Calculated properties

Ca6SbP5 (P31m) | GGA-PBEsol | median energy of the optical transitions 3.411 eV | energy of mixing from CaP and CaSb in the P-62m structure 40.03 meV/atom
YRh6Si4 (P-6m2), Fe substituting for Rh (4-fold site), 1 in 18 | optB88-vdW (remark: doubtful: it includes the strain energy of another functional's geometry) | substitution energy 1.32 eV
ordered In0.375Ga0.125Al0.5As (Cm), neutral In-site vacancy (V_In) (site 3 of 3), pure-element reservoirs, 32-atom supercell | HSE (remark: doubtful: it includes the strain energy of another functional's geometry) | formation energy 4.01 eV
Nb6Mo5Ru (Immm) | r²SCAN | volume 16.5 Å³ per atom
IrB (Pnma), (010) surface, 5.7 Å film | PET-MAD-S 1.6 (machine-learned potential) | surface energy 2.49 J/m²
Sr2Rh4Sn3Sb (P-4m2), neutral Rh vacancy (site 1 of 3), 30-atom cell | r²SCAN | mean outward shift of the defect site's first shell of neighbours -0.158 Å | largest shift of a host atom 0.179 Å
HfCuGe2 (hafnium copper germanide) (P4/nmm), (100)-oriented surface, t_film = 7.5 Å | HSE | calculated band gap 0.00 eV [experimental value: bulk HfCuGe2 (P4/nmm): band gap 0 eV (a metal, no gap)]
TaSe2 (tantalum selenide) (Cm) | rev-vdW-DF2 | density of states within about 0.4 eV of the Fermi level 0.561 states/eV per atom
Sc3Au4 (I4/mmm) | vdW-DF2 (remark: doubtful: the average over energy may be far from the value at the Fermi level itself, and can even change the other way) | density of states within about 0.4 eV of the Fermi level 0.750 states/eV per atom
ZrNi3Ge2 (zirconium nickel germanide) (P63/mmc), (10-10)-oriented surface, t_film = 3.4 Å | LDA | work function 4.61 eV
HfZrTi2O8 (I-4) | r²SCAN | hole mass (harmonic mean over directions) 1.713 m_e
AgCr4MnSe8 (silver chromium manganese selenide) (I-4m2), As-for-Se substitution (As_Se) (next to 3 Cr and 1 Mn), 1 of 16 replaced | r²SCAN | density of states within about 0.4 eV of the Fermi level 0.264 states/eV per atom | spin polarisation near the Fermi level 64.97 % | net spin moment of the cell 31 μB | largest spin moment on one atom 4.295 μB
rock-salt InAs (Fm-3m), Li substituting for In, 1 in 16 | HSE | density of states within about 0.4 eV of the Fermi level 0.430 states/eV per atom
InGeTe3 (P-31m), 2D form, number of layers: 1 | rVV10 | mean electron effective mass 0.10 electron masses
Nb3W2Mo intermetallic (P4mm), (110)-oriented surface, t_film = 6.8 Å | HSE (remark: doubtful: it includes the strain energy of another functional's geometry) | surface energy 3.09 J/m²
CaIn2PbBr6 (R3) | r²SCAN | elastic constant C33 18.19 GPa | elastic constant C44 7.56 GPa | Poisson's ratio (Hill average) 0.374 | longitudinal speed of sound in a polycrystal 2.432 km/s | transverse speed of sound in a polycrystal 1.092 km/s | elastic Debye temperature 110.1 K